delafossite CuInO2 (R-3m), (11-20) surface, 8.4 Å film
functional: DFT-PBE
electron affinity: 4.40 eV

(110) LaSO surface (Cmce), film 10.7 angstroms in thickness
functional: BLYP+D3(BJ)
electron affinity: 1.23 eV

indium nitride (InN) (F-43m), (110) face, film 8.8 angstroms in thickness
functional: DFT-PBEsol
electron affinity: 4.80 eV
lab value: InN (P63mc): electron affinity 5.8 eV (approximate)

(001) rutile titanium dioxide surface (P42/mnm), film 5.9 angstroms in thickness
functional: DFT-PBEsol
electron affinity: 4.15 eV
lab value: TiO2 (rutile, P42/mnm): electron affinity 4 eV

Ga2AlP3 (P3m1), (11-20) surface, 7.7 Å film
functional: DFT-PBEsol
electron affinity: 4.33 eV

GeCrTe3 (R-3), sheet, 1-layer slab
functional: DFT-PBEsol
electron affinity: 4.66 eV

(11-20) ZnMgSe2 surface (P3m1), film 8.2 angstroms in thickness
functional: HSE06@PBE
electron affinity: 3.32 eV

(110) chalcopyrite magnesium silicon arsenide surface, film 10.5 angstroms in thickness
functional: DFT (r2SCAN)
electron affinity: 4.23 eV

(10-10) wurtzite cadmium sulfide surface, film 3.6 angstroms in thickness
functional: PBE0@PBE
electron affinity: 3.07 eV
lab value: CdS (P63mc): electron affinity 4.8 eV (single crystal, photoemission)

(11-20) Si2CGe surface (P3m1), film 6.8 angstroms in thickness
functional: DFT-PBEsol
electron affinity: 4.39 eV

(010) SnSiO4 surface (Cmmm), film 9.6 angstroms in thickness
functional: DFT-PBE
electron affinity: 5.42 eV

PtSnS4, sheet
functional: TPSS
electron affinity: 4.76 eV

BiSb3Se2Te4 (Cm), sheet, N = 2 layers
functional: PBE0@PBE
remark: doubtful
electron affinity: 4.06 eV

CaSrH4, (010) film, ~14 Å thick, indexed on the ordered crystal's axes
functional: DFT-PBE
electron affinity: 0.89 eV

(11-20) KCsBr2 surface (R-3m), film 9.9 angstroms in thickness
functional: DFT-PBE
electron affinity: 1.67 eV

h-MgO (P63/mmc), (11-20) surface, 7.0 Å film
functional: DFT-PBEsol
electron affinity: 2.30 eV
lab value: MgO (Fm-3m): electron affinity 1 eV

TiZrHf2N4Br4 (Fmm2), sheet, N = 2 layers
functional: HSEsol
remark: doubtful
electron affinity: 4.91 eV

geversite (platinum diantimonide), (001) face, film 6.5 angstroms in thickness
functional: DFT (LDA)
electron affinity: 4.73 eV

(010) InSc3N4 surface (C2/m), film 8.0 angstroms in thickness
functional: DFT-PBEsol
electron affinity: 3.38 eV

Bi2Sb2SeTe5 (Cm), sheet, N = 2 layers
functional: optB86b-vdW
remark: doubtful
electron affinity: 4.62 eV

(010) Cd3SSeTe surface (Imm2), film 8.8 angstroms in thickness
functional: HSE06@PBE
electron affinity: 4.07 eV

(11-20) w-boron nitride surface, film 6.4 angstroms in thickness
functional: DFT-PBEsol
electron affinity: 2.98 eV
lab value: BN (cubic, F-43m): electron affinity -0.3 eV

Al3P2As (Imm2), (100) surface, 7.8 Å film
functional: DFT-PBEsol
electron affinity: 4.44 eV

Ti2N2FBr (Pmm2), sheet, 1-layer slab
functional: LDA+U
remark: doubtful
electron affinity: 5.23 eV

(110) zircon lutetium orthovanadate surface, film 7.4 angstroms in thickness
functional: hybrid DFT (HSE06)
electron affinity: 4.54 eV

LiInSe2 (Pna21), (010) surface, 17.1 Å film
functional: DFT-PBE
electron affinity: 4.30 eV

Sn2SSe3 (P21/m), sheet, N = 3 layers
functional: PBE0@PBE
remark: doubtful
electron affinity: 4.83 eV

Cu2O (Pn-3m), (111) surface, 4.9 Å film
functional: vdW-DF-cx
electron affinity: 4.51 eV
lab value: Cu2O (Pn-3m): electron affinity 3.1 eV (approximate value)

(11-20) PbMgSSe surface (R3m), film 4.0 angstroms in thickness
functional: DFT-PBE
electron affinity: 2.84 eV

3R-molybdenum diselenide, sheet, N = 3 layers
functional: PBE+D3(BJ)
remark: doubtful
electron affinity: 3.93 eV

(010) AlGaO3 surface (Cc), film 8.4 angstroms in thickness
functional: DFT-PBE
electron affinity: 3.87 eV

AlNbO4 (Pbcn), (010) surface, 5.6 Å film
functional: DFT-PBEsol
electron affinity: 3.55 eV